Within rev-vdW-DF2, ScGe2SbSe5 in P3m1 is found to have a cell volume per atom of 24.1 Å³/atom. Within PBE0@PBE, the (010) surface of Cd2ZnSTe2 in Cm (4.4 Å film) is found to have an ionisation energy of 6.55 eV. Within DFT (PBEsol), a neutral Fe interstitial in FeGa2Te4 in P-42m (28-atom cell) (remark: not the ground state) is found to have a displacement d_max of the most displaced host atom of 0.101 Å. the Hg2SSe (11-20) surface in P3m1 (6.4 Å thick film) was studied in DFT (PBEsol), where its EA equals 4.45 eV. The (010) surface of AgSe in C2/c (6.2 Å film) was studied in DFT (PBE), where its E_vac − E_F equals 4.83 eV. Within HSE06 hybrid DFT, AlIn3P4 in P-43m is found to have a calculated energy band gap of 1.76 eV. In the lab, AlIn3P4 (alloy, P63mc) shows a band gap of 2.05 eV (nanostructure, 300 K, cathodoluminescence). Within DFT-LDA, a 2D sheet of MoVS4 in Pmma (3-layer) is found to have a cleavage energy of 0.43 J m⁻². Within DFT-LDA, the CoNi (1 1 0) surface in P4/mmm (6.9 Å thick film) is found to have a DOS within ~0.2 eV of E_F of 1.453 states/eV per atom, a spin polarization near the Fermi level of -72.42 % and a maximum spin magnetic moment on a single atom of 1.763 μ_B. the zinc-blende GaSb (1 1 0) surface in F-43m (17.1 Å thick film) was studied in PBE0@PBE, where its calculated energy band gap equals 1.65 eV. As measured, bulk GaSb (sphalerite, F-43m) has a band gap of 0.7 eV. Within PBE0@PBE, a thin (100)-oriented layer of GeSiN2O (slab thickness of about 10 Å, surface indexed in the ordered cell) is found to have an EA of 2.99 eV. A W-for-Nb substitution (WNb) in Li2TaNbO6 in R3 (1-in-4 replacement) was studied in DFT-LDA (remark: doubtful), where its net μ_spin per cell equals 0.305 μ_B and its maximum spin magnetic moment on a single atom equals 0.132 μ_B. Within DFT-LDA, a neutral S-on-C antisite in Al2CS in R3m (28-atom cell) is found to have a net μ_spin per cell of 0.000 μ_B and a maximum spin magnetic moment on a single atom of 0.000 μ_B. Within MACE-MPA-0 (machine-learned potential), the (100) surface of VMnP in P4/nmm (3.5 Å film) is found to have a surface energy per unit area of 1.89 J m⁻². CeFeSi in P4/nmm was studied in DFT (PBEsol), where its cell volume per atom equals 17.4 Å³/atom. A neutral vacancy on the N sublattice (VN) (site 5 of 5) in Al2B3N5 in Cm (30-site supercell) was studied in DFT (PBEsol), where its average outward displacement of the defect's nearest neighbors equals 0.312 Å and its displacement d_max of the most displaced host atom equals 0.570 Å. Within DFT (PBE), the NiCu3 (1 1 0) surface in Pmmm (6.1 Å thick film) (remark: doubtful) is found to have a DOS within ~0.2 eV of E_F of 0.491 states/eV per atom.